Calculated properties

At the the learned potential PET-OMATPES, at its own relaxed structure and not DFT's level, Cs₃NiO₆ [No. 8] shows a V0 (MLIP-relaxed structure) of 22.71 Å³/atom, a MLFF-predicted E_form after MLFF relaxation of -1.055 eV/atom and a machine-learned force field energy above the hull of competing phases at MLFF-optimised geometries of 37 meV atom⁻¹.
According to r2SCAN+U fit to orders, mean field, KMn₃O₆ [No. 8] (transition: Néel) has a mean-field Néel temperature T_N from energy mapping of 125 K.
At the r2SCAN level, BaPd₂Ge₂ [No. 139] shows a calculated density of 7.38 g/cm^3, a cohesive energy (E_coh) of 4.29 eV/atom and a total DOS at the Fermi energy of 0.547 per eV per atom.
At the r2SCAN level, AgCd [No. 227] shows a net spin moment of 0.00 μB/atom.
According to r2SCAN, Li2FeF4 [P-1] (remark: the magnetic order is undecided) has a net spin moment of 0.34 μB/atom.
At the r2SCAN+rVV10 level, SiAs₂ (silicon diarsenide) [No. 8] shows a calculated density of 4.35 g/cm^3, a cohesive energy (E_coh) of 3.63 eV/atom and a total DOS at the Fermi energy of 0.109 per eV per atom. Experiment gives SiAs2 (Pbam) a density of 4.3 g/cm³.
According to r2SCAN+rVV10, NiFeS₂ [No. 49] has a calculated density of 4.42 g/cm^3, a cohesive energy (E_coh) of 4.45 eV/atom and a total DOS at the Fermi energy of 0.86 per eV per atom.
According to r2SCAN, α-manganese(II) telluride [No. 194] has a calculated density of 6.19 g/cm^3 and a cohesive energy (E_coh) of 3.31 eV/atom. As measured, MnTe (P63/mmc) has a density of 6.08 g/cm³ (α, NiAs type, 293 K, X-ray unit cell volume) and a cohesive energy of 585 kJ/mol (heats of formation).
According to r2SCAN, Hf2Rh4GaSb [P4/mmm] (along: 0 0 1) has an ideal tensile strength in the [001] direction of 25.1 GPa and a critical strain at the ideal tensile strength of 24 %.
At the r2SCAN linear response, Monte Carlo level, NaFeO2 [Pna21] (transition: Néel) shows a linear-response Néel temperature TN of 978 K. Experiment gives it a Néel temperature of 723 K (β, orthorhombic).
According to r2SCAN, VSiO₄ [No. 141] has a calculated density of 4.15 g/cm^3, an energy relative to competing phases of 239 meV atom⁻¹ and a cohesive energy (E_coh) of 6.03 eV/atom.
According to r2SCAN+rVV10, NbSBr [No. 119] has a theoretical bandgap energy of 0.20 eV.
At the HSE06 level, Cs₂BeO₂ [No. 14] shows a formation energy per atom of -1.80 eV/atom.
According to PBEsol, RbBiMgPdO₆ [No. 149] has a fraction of the positive contribution to thermal expansion canceled by modes with negative Grüneisen parameters at 300 K (PBEsol) of 0.0 %.
According to PBE, Cs₂BaCl₄ [No. 122] has a net spin moment of 0.00 μB/atom.
At the r2SCAN level, MnFeSb₂ [No. 164] shows a formation energy per atom of -0.04 eV/atom.
According to PBE, NaSrP [P63mc] has a theoretical minimum direct band gap of 1.49 eV.
According to r2SCAN, CsCd₂AlTe₄ [No. 3] has a calculated density of 4.24 g/cm^3 and a cohesive energy (E_coh) of 2.66 eV/atom.
According to r2SCAN, MgS₂O₇ (magnesium pyrosulfate) [No. 63] has a calculated density of 2.48 g/cm^3, an energy relative to competing phases of 10 meV atom⁻¹ and a cohesive energy (E_coh) of 4.53 eV/atom.
At the r2SCAN+U level, Li₂SrCrO₄ [No. 121] shows an average volume per atom of 11.7 Å³/atom.
According to r2SCAN, Tc2OsC [P-6m2] has a net spin moment of 0.00 μB/atom.
According to r2SCAN, Ni₂MnGe [No. 51] has an average volume per atom of 12.0 Å³/atom.
According to r2SCAN+D4, CuNbBr₄Cl₂ [No. 1] has an average volume per atom of 27.6 Å³/atom.
According to PBE, cotunnite-type zirconium oxide has an average volume per atom of 10.3 Å³/atom. In experiments on ZrO2 (P21/c), the volume is 11.70 Å³/atom (diffraction).
According to r2SCAN+U, MgFe₂F₆ [No. 2] has a calculated density of 3.95 g/cm^3 and an energy relative to competing phases of 15 meV atom⁻¹.
According to r2SCAN, LiBO₂ (lithium metaborate) [No. 33] (gap: HSE06, wavelength: 589, thickness: 500) has a theoretical Kane energy parameter of the lowest vertical band-to-band transition of 0.00 eV.
At the r2SCAN level, BaBe₄O₅ [No. 12] shows an average volume per atom of 9.3 Å³/atom.
At the r2SCAN+rVV10 level, LiClO₄ (lithium perchlorate) [No. 121] shows a formation energy per atom of -0.68 eV/atom. Experiment gives LiClO4 (Pnma) a formation enthalpy of -382.2 kJ/mol (298 K).
According to LDA, SrCa₂Zr₂O₇ [No. 36] (compare: mixture) has a volume in the local-density approximation of 13.30 Å³/atom and an E_form calculated within the LDA of -3.586 eV/atom.
At the DD-r2SCANH with spin-orbit coupling level, SrO (strontia) [No. 194] shows a lowest direct band-to-band transition energy minus band gap in DD-r2SCANH of 0.16 eV.
According to r2SCAN, KNa₂VO₄ [No. 121] has a net spin moment of 0.00 μB/atom.
At the HSE06 level, Cs3BiCl6 [P21/c] shows a theoretical bandgap energy of 5.06 eV.